According to DFT (PBE), SrCo2As2 (space group I4/mmm) has a magnetic moment per atom of 0.18 Bohr magnetons per atom. According to optB88-vdW, hexagonal VB2 has a DOS within ~0.2 eV of EF of 0.414 states/eV per atom and an average Fermi velocity of 4.784 10⁵ m/s. According to DFT (PBE), Ni4SrAs6 (space group C2/c) has a formation energy from the elements of -0.38 eV per atom. At the PBE+D3(BJ) level, V2Hf2S7Se (space group P3m1) shows a DOS within ~0.4 eV of EF of 0.397 states/eV per atom, a spin polarization near the Fermi level of 67.62 % and a largest on-site spin moment of 1.047 Bohr magnetons. At the DFT (PBEsol) level, In2Ga3N5 (space group R3m) shows a density of 6.509 g/cm3, a mean NN distance of 1.991 angstrom, a unit-cell edge length a of 3.313 angstrom, a c lattice constant of 40.97 angstrom and a mean distance between the nitrogen site and the 4 closest atoms of 2.038 angstrom. In the lab, PbSiO3 (P2/c) shows a volume of 14.79 Å³/atom (diffraction). At the r2SCAN+rVV10 level, PbSiO3 (space group Cmcm) shows an average volume per atom of 11.0 Å³/atom. As measured, Al2O3 (R-3c) has a volume of 8.50 Å³/atom (diffraction). According to optB88-vdW, sapphire (Al2O3) has an average volume per atom of 8.8 Å³/atom. As measured, Mn (I-43m) has a bulk modulus of 131 GPa (powder, X-ray diffraction in a diamond anvil cell to 42 GPa). At the DFT (PBEsol) level, Mn (space group Fm-3m) shows a compression modulus of 311 GPa.